DFT-r2SCAN run on Li2O in P-31m finished: calculated bandgap energy = 3.96 eV; vs expt.: Li2O (Fm-3m): band gap 8.0 eV
DFT-r2SCAN run on Ta3Nb4B4C4 in Immm finished: shear modulus = 207 GPa, modulus of elasticity in tension = 507 GPa
r²SCAN+rVV10 run on Na3C6(BH4) in P-3m1, no spin finished: mean atomic volume = 12.1 Å^3/atom
DFT-r2SCAN run on CaTiSiO5 in C2/c finished: magnetization M = 0.00 Bohr magnetons per atom
DFT-r2SCAN run on Hf5Sb3 in P63/mcm, (21-30) face finished: surface energy per unit area = 1.20 J m-2
r²SCAN+rVV10 run on Ca2SnBr6 in R-3m finished: compression modulus = 16 GPa
DFT-r2SCAN run on Ba4Ir2O9 in P-3m1 finished: shear modulus = 51 GPa, modulus of elasticity in tension = 129 GPa
DFT-r2SCAN run on ScTaW2C4 in R-3m finished: compression modulus = 311 GPa
DFT-r2SCAN run on NaLiMg3W5N10 in Pm finished: formation energy = -0.91 eV per atom
DFT-r2SCAN run on MgTaRuIr in F-43m, (110) face finished: surface energy per unit area = 2.64 J m-2
DFT-r2SCAN run on La4Si4O13 in P-1 finished: calculated bandgap energy = 4.54 eV
r²SCAN+rVV10 run on RbSn12Te12I in R-3 finished: compression modulus = 33 GPa
r²SCAN+rVV10 run on Cs2Rb3Na2Ag8V5O20 in C2 finished: electron density-of-states effective mass = 1.50 mₑ, DOS effective mass m_d* for holes = 1.87 mₑ, minimum energy separation to the next conduction band for states near the CBM = 0.03 eV, minimum directional electron effective mass = 0.90 mₑ, largest principal value of the conduction-band effective mass tensor = 5.69 mₑ, magnitude of the exchange splitting of the conduction band edge = 0.00 eV
DFT-r2SCAN run on TiTa2C2 in C2/c finished: E_surf for the lowest-energy termination of the most easily formed face in the C-rich limit = 2.09 J m-2, electron work function for the energetically most favorable surface orientation and termination in the carbon-rich limit = 4.02 eV
DFT-r2SCAN run on WIr6 in P63/m, (11-20) face finished: surface energy per unit area = 3.03 J m-2
r²SCANh run on antiperovskite Mg3AsN in Pm-3m finished: mean atomic volume = 14.8 Å^3/atom
DFT-r2SCAN run on MoGe2 in P6222 finished: calculated density = 8.88 g/cm3, cohesion energy = 4.54 eV per atom, N(E_F) = 0.165 per eV per atom; vs expt.: MoGe2 (β, MoSi2 type, I4/mmm): density 8.91 g/cm³ (calculated from X-ray cell)
DFT-r2SCAN run on Pt3PbSn5 in P4/nmm, point defect H_i (remark: sensitive to the k-mesh) finished: H binding energy (one added atom) = -0.78 eV
r²SCAN+rVV10 run on PdPtAl2 in P4/mmm finished: mean atomic volume = 14.2 Å^3/atom
DFT-r2SCAN run on LaNb7O19 in P321 finished: formation energy of a surface O vacancy = 4.14 eV
HSEsol run on ZnGa2P4H4 in I-4 finished: formation energy = -0.26 eV per atom
DFT-HSE06 run on CaBi2S4 in R-3m finished: formation energy = -0.89 eV per atom
DFT-r2SCAN run on SrCu2O4 in I41/a finished: mean atomic volume = 12.0 Å^3/atom
DFT-r2SCAN run on Zr2Si3Sb in Cmcm finished: calculated density = 5.81 g/cm3, decomposition energy ΔE_d (compound minus competing phases) = 4 meV per atom, cohesion energy = 5.30 eV per atom, N(E_F) = 0.23 per eV per atom